Computed values

Crystal & Symmetry & Case & Functional & Result & lab value \\
\hline
tungsten nitride WN & #186 & (10$\bar{1}$0) facet, 10.1 Å film & PBE & density of states within about 0.4 eV of the Fermi level 0.620 states/eV per atom & - \\
antiperovskite AgMn$_{3}$N & - & - & PBE+rVV10L & density of states within about 0.4 eV of the Fermi level 0.608 states/eV per atom; spin polarisation near the Fermi level -8.02 %; largest spin moment on one atom 3.276 μB & ordered moment 3.1 μB (for Mn, at 4.2 K) \\